Calculated properties

Q: What does HSE06 give for MoScN3 (Ama2)?
A: The formation energy is -0.84 eV/atom.

Q: What does r²SCAN give for AlAuTa2 (I4/mmm)?
A: The resistivity from phonons at 300 K (in the basal plane) is 11.07 μΩ cm, the resistivity from phonons at 300 K (along c) is 27.88 μΩ cm, the electron-phonon coupling constant λ is 0.348 and the electrons' mean free path at 300 K is 9.561 nm.

Task: estimate the LC-ωPBE result for Cd2Pb3S2Se3 (R3m).
Answer: computed smallest direct gap 5.084 eV

Q: What does Stillinger-Weber (force field) give for Cd2SSe (Pmn21)?
A: The volume is 26.2 Å³/atom.

Task: estimate the PBEsol+D3(BJ) result for BeS (P42/mnm) (remark: doubtful: it includes the strain energy of another functional's geometry).
Answer: formation energy -1.11 eV/atom
Experiment gives BeS (zincblende, F-43m) a formation enthalpy of -56 kcal/mol, or -1.21 eV/atom (298.15 K, solution calorimetry).

Q: What does optB88-vdW give for η-Sn4Au (Ccce)?
A: The density of states within about 0.4 eV of the Fermi level is 0.449 states/eV per atom.

Q: What does r²SCAN+D3(BJ) give for Ga2Te5 (C2/m)?
A: The mean distance from Te to its nearest neighbour is 2.702 Å.

Task: estimate the r²SCAN result for HgMoO4 (C2/c).
Answer: volume 13.8 Å³/atom
As measured, it has a volume of 13.58 Å³/atom (diffraction).

Task: estimate the PBEsol result for PbSr3O4 (Amm2) (+4.5% (100) biaxial strain, out-of-plane dimension fixed).
Answer: energy relative to the unstrained cell 35.74 meV/atom and mean in-plane stress, positive in tension 6.360 GPa

Task: estimate the HSE06 result for RhTa (Pmma) (remark: without LO-TO splitting).
Answer: highest zone-center phonon frequency 198 cm-1

Task: estimate the DD-RSH-CAM result for In5AlP4As2 (P3m1) (+1.6% biaxial strain in the (0001) plane).
Answer: computed band gap 1.19 eV

Q: What does MS0 give for InAu2Cu (P4/mmm)?
A: The density of states within about 0.2 eV of the Fermi level is 0.286 states/eV per atom and the mean Fermi velocity is 12.17 10⁵ m/s.

Q: What does HSE06 give for NbTaLu2Se8 (P2)?
A: The density is 7.114 g/cm³, the mean distance to the nearest neighbour is 2.563 Å, the lattice constant a is 6.484 Å, the lattice constant b is 6.912 Å, the lattice constant c is 6.732 Å and the β of the conventional cell is 103.8 °.

Task: estimate the PBEsol result for Ni4Sr3BaSi4 (I4mm) ((100)-plane biaxial strain: +2.25%).
Answer: lowest optical phonon at the zone centre (negative if imaginary) 62.98 cm⁻¹

Q: What does SG4 give for In3BPSb3 (R3m)?
A: The formation energy is 0.25 eV/atom.

Q: What does HSE06 give for SiGe3 (I-42d)?
A: The formation energy is 0.01 eV/atom.

Task: estimate the vdW-DF-cx result for ZnAl2Mo3V6 (Immm) (remark: doubtful: it includes the strain energy of another functional's geometry).
Answer: energy of mixing from V2MoAl and V2MoZn in the Fm-3m structure -2.194 meV/atom

Task: estimate the r²SCAN result for B1 YN (+1.2% shear, axes [001] and [110]) (remark: without LO-TO splitting).
Answer: highest zone-center phonon frequency 201 cm-1

Q: What does PBEsol give for PdPtAgTa (I-4m2)?
A: The density of states within about 0.2 eV of the Fermi level is 0.835 states/eV per atom, the mean Fermi velocity is 2.618 10⁵ m/s, the shear modulus (Hill average) is 70.03 GPa, the Young's modulus (Hill average) is 190.7 GPa, the elastic constant C11 is 285.4 GPa and the elastic constant C12 is 208.7 GPa.

Task: estimate the HSE06 result for Mg2Hg2Sr3P4 (P-3m1).
Answer: elastic constant C33 77.57 GPa, elastic constant C44 29.60 GPa, Poisson's ratio (Hill average) 0.257, longitudinal speed of sound in a polycrystal 4.242 km/s, transverse speed of sound in a polycrystal 2.427 km/s and elastic Debye temperature 275.8 K

Q: What does Hartree-Fock give for TlCu2BSe4 (I-4) (remark: doubtful: it relaxed to a cell whose proportions differ from the given one's by over 8%)?
A: The computed band gap is 7.43 eV.

Q: What does vdW-DF-cx give for GaBNP (P3m1) (at 6 GPa)?
A: The computed smallest direct gap is 0.606 eV.

Task: estimate the SCAN+rVV10 result for AlCoF6 (R-3).
Answer: density of states within about 0.2 eV of the Fermi level 0.639 states/eV per atom, spin polarisation near the Fermi level -100 % and largest spin moment on one atom 3.260 μB

Q: What does HSE06 give for GeSi3 (C2/m)?
A: The volume is 20.7 Å³/atom.

Task: estimate the LAK result for TaTi (Imma).
Answer: computed band gap 0.00 eV

Task: estimate the PBEsol result for AlAgSiSe4 (I-4).
Answer: hole mass (harmonic mean over directions) 0.974 m_e, shear modulus (Hill average) 20.82 GPa, Young's modulus (Hill average) 52.89 GPa, elastic constant C11 55.83 GPa and elastic constant C12 24.18 GPa

Task: estimate the PET-OMat-S (machine-learned potential) result for W2CoPt (Pmm2).
Answer: lowest optical phonon at the zone centre (negative if imaginary) 81.26 cm⁻¹

Q: What does PBEsol give for PtRu3Gd2 (R-3m)?
A: The net magnetic moment is 2.30 μB/atom.

Q: What does r²SCAN give for Ca2MgN6C6O6 (R-3)?
A: The formation energy is -1.30 eV/atom.

Q: What does HSE06 give for defect chalcopyrite CdAl2Se4 (I-4) (on the lattice of MgAl2Se4)?
A: The lowest optical phonon at the zone centre (negative if imaginary) is 67.06 cm⁻¹.

Q: What does r²SCAN give for NiGe2 (Fm-3m) (on the lattice of NiSi2)?
A: The net magnetic moment is 0.00 μB/atom.

Q: What does PBEsol give for hcp Ca (P63/mmc)?
A: The bulk modulus is 18 GPa.
Experimentally, Ca (Fm-3m) has a bulk modulus of 17.2 GPa.